[MS2] beta-SrCN₂: unit-cell parameter a = 3.971 angstrom, unit cell dimension c = 15.097 angstrom [experimental value: a = 3.973, c = 15.028 Å (293 K, diffraction)]
[r2SCAN0] layered LiVO₂ (space group R3̄m): theoretical bandgap = 3.71 eV